Calculated properties

In experiments on unstrained FeB (beta-FeB type, Pnma), the saturation moment per atom is 0.55 μB (4 K, magnetometry).
Task: estimate the r²SCAN-L result for orthorhombic iron monoboride (FeB) [Cmcm] (+1.5% uniaxial strain along [010], other dimensions held).
Answer: net magnetic moment 0.74 μB per atom

Task: estimate the SCAN+rVV10 result for triclinic W5MoSrS8 [P1] (at 15 GPa).
Answer: theoretical band gap 0.00 eV